Calculated properties

Q: What does r2SCAN+rVV10 give for PdSe2O5 [C2/c]?
A: The lattice constant a is 12.17 Å, the lattice constant b is 5.598 Å and the lattice constant c is 7.065 Å.
When it is measured, a = 12.198, b = 5.55, c = 7.2 Å (193 K, X-ray diffraction, on the paper's own axes).

Task: estimate the DFT (r2SCAN) result for MgYNiCu [F4̄3m, cubic].
Answer: lattice constant a 6.528 Å